* B1 sodium bromide, (001) in-plane biaxial strain of +2.4%: PET-OMat-S+D3(BJ) (machine-learned potential) volume 27 Å³/atom; vs expt.: unstrained NaBr (Fm-3m): volume = 26.65 Å³/atom (305 K, diffraction)
* rutile chromium dioxide, Pnnm before geometry optimization: GGA-PBEsol density of states within about 0.2 eV of the Fermi level 0.256 states/eV per atom, spin polarisation near the Fermi level 100 %, largest spin moment on one atom 1.717 μB, energy relative to the rutile structure 0.000 meV/atom
* NaBiSn2O6 (P4mm): GGA-PBEsol mean electron effective mass 0.25 m_e
* CuPt-ordered InGaSb2 (R3m), -0.75% biaxial strain in the (0001) plane: r²SCAN energy relative to the unstrained cell 1.250 meV/atom, mean in-plane stress, positive in tension -0.818 GPa
* iron(II) iodide, two-dimensional (2D) nanosheet: GGA-PBE work function 5.0 eV
* ZnC2S4 (P2_1/c, no. 14), under uniaxial strain of -1.5% in the [001] direction, other dimensions fixed: DFT-LDA density of states within about 0.4 eV of the Fermi level 0.254 states/eV per atom
* tantalum niobium silicide (Ta2NbSi6) (C222, no. 21), (001) biaxial strain, ε∥ = +2%, ε⊥ = 0: GGA-PBE density of states within about 0.2 eV of the Fermi level 0.342 states/eV per atom, energy relative to the unstrained cell 14.65 meV/atom, mean in-plane stress, positive in tension 7.742 GPa
* NbNiGe2Si2 (C2), at 5 GPa: GGA-PBEsol longest distance from Ge to its first shell of neighbours 2.754 Å, change in volume -3.686 %
* titanium cobalt nickel silicide (Ti3Co2NiSi3) (Amm2, no. 38): SevenNet-l3i5 (machine-learned potential) volume 13 Å³/atom
* tetragonal perovskite barium titanate: GW (G0W0@LDA) calculated smallest direct gap 3.908 eV; vs expt.: smallest direct gap = 3.05 eV (tetragonal, single crystal, 298 K, from k^2 extrapolation, optical absorption edge)
* Ge3Si (R-3m, no. 166): HSE03 calculated band gap 0.8 eV
* W3VS5Se3 (P3m1): optB88-vdW density of states within about 0.4 eV of the Fermi level 0.172 states/eV per atom, spin polarisation near the Fermi level -21.08 %, largest spin moment on one atom 0.891 μB
* AgNO2 (Imm2), -1.2% uniaxial strain along [100]: r²SCAN+D3(BJ) (remark: doubtful) shortest distance from O to its first shell of neighbours 1.251 Å, longest distance from O to its first shell of neighbours 1.251 Å
* cadmium copper oxide (Cd3Cu4O7) (Imm2, no. 44): GGA-PBEsol net magnetic moment 0.0 μB/atom
* tantalum niobium nitride (Ta2NbN3) (P-6m2, no. 187): GGA-PBEsol volume 11 Å³/atom
* zirconium hafnium titanium selenide (ZrHf2TiSe8) (C222, no. 21): MACE-MPA-0 (machine-learned potential) formation energy -1.1 eV/atom
* half-Heusler MnPtSb: GGA-PBEsol elastic constant C12 116.6 GPa, elastic constant C44 41.92 GPa, largest spin moment on one atom 3.779 μB, Poisson's ratio (Hill average) 0.388, longitudinal speed of sound in a polycrystal 4.025 km/s, transverse speed of sound in a polycrystal 1.723 km/s; vs expt.: ordered moment = 4.02 μB (for Mn, the spin part alone, by x-ray magnetic circular dichroism)
* silica (P6_322, no. 182), (11-20) in-plane biaxial strain of -1.5%: r²SCAN hole mass (harmonic mean over directions) 2.099 m_e, energy relative to the unstrained cell -1.666 meV/atom, mean in-plane stress, positive in tension -0.224 GPa
* HfSi3C4 (P3m1, no. 156): SevenNet-l3i5 (machine-learned potential) volume 12 Å³/atom
* Al4P3As (Cm): HSE06@PBE calculated smallest direct gap 2.428 eV
* sodium lanthanum cobalt oxide (NaLa4CoO8) (Cmmm, no. 65): PBE+U formation energy -3.1 eV/atom
* RuNbO4 (Cmmm), at 10 GPa: GGA-PBE density of states within about 0.2 eV of the Fermi level 0.662 states/eV per atom, spin polarisation near the Fermi level -22.77 %
* tungsten molybdenum oxide (WMoO6) (P4cc, no. 103), (100) in-plane biaxial strain of -0.5%: CHGNet 0.3.0 (machine-learned potential) volume 14 Å³/atom
* nickel tin antimonide (Ni3Sn3Sb) (Cm, no. 8): GGA-PBE volume 18 Å³/atom
* hafnium zirconium sulfide (HfZr2S6) (P-3m1, no. 164): MACE-MPA-0 (machine-learned potential) (remark: without LO-TO splitting) highest zone-center phonon frequency 328 cm-1
* RhCo intermetallic (P-6m2, no. 187), (0001) in-plane biaxial strain of +3%: DFT-LDA net magnetic moment 1.3 μB/atom
* Si2GeO6 (C222), -3% biaxial strain in the (100) plane: LAK calculated smallest direct gap 5.233 eV
* magnesium bismuth titanium oxide (MgBi2TiO6) (R3, no. 146), (0001) in-plane biaxial strain of +0.8%: RPBE calculated band gap 2.7 eV
* lutetium cobalt phosphide (LuCo4P2) (P4_2/mnm, no. 136): SevenNet-l3i5 (machine-learned potential) volume 12 Å³/atom
* A7 antimony: GGA-PBEsol volume 30 Å³/atom; vs expt.: volume = 30.14 Å³/atom (diffraction)
* TiSnS2Se2, two-dimensional (2D) nanosheet, +1.5% equibiaxial in-plane strain: GGA-PBE mean distance to the nearest neighbour 2.559 Å, height between the outermost atoms 3.199 Å, shortest distance from Ti to its first shell of neighbours 2.468 Å, longest distance from Ti to its first shell of neighbours 2.643 Å
* Ag5Pd3 intermetallic (I4/mmm, no. 139): PET-OMat-S (machine-learned potential) bulk modulus 113 GPa